Computed values

When Pd_Pt in cubic V7Pt (Im-3m) (1 in 4) is calculated with BEEF-vdW, the density of states N(E) averaged over approximately E_F ± 0.4 eV is 1.245 states/eV per atom.
When the (100) surface of Ag3PSe4 (Pmn21) (15.7 Å film) is calculated with HLE17, the ionization energy is 6.73 eV.
We ran r2SCANh on orthorhombic CsRbTlCl5 (Imm2) and found that its calculated bandgap energy is 3.45 eV.
We ran DFT (LDA) on monoclinic CoAl2Si2 (C2/m) and found that its density of states N(E) averaged over approximately E_F ± 0.2 eV is 0.293 states/eV per atom.
When orthorhombic Sc5As4Se (Immm) is calculated with DFT-PBEsol, the formation enthalpy is -1.51 eV atom⁻¹.
When monoclinic GaNbO4 (C2/m) is calculated with SevenNet-0+D3(BJ) (machine-learned potential), the V/N is 12.8 Å³ per atom. In experiments on GaNbO4 (C2), the volume is 12.59 Å³/atom (diffraction).
When trigonal Cu6Ru6Nb3Ir (P3m1) is calculated with PET-OMat-S (machine-learned potential), the V/N is 14.1 Å³ per atom.
We ran hybrid DFT (HSE06) on tetragonal Ba2Ni3PdP8 (P-4m2) and found that its formation enthalpy is -0.74 eV atom⁻¹.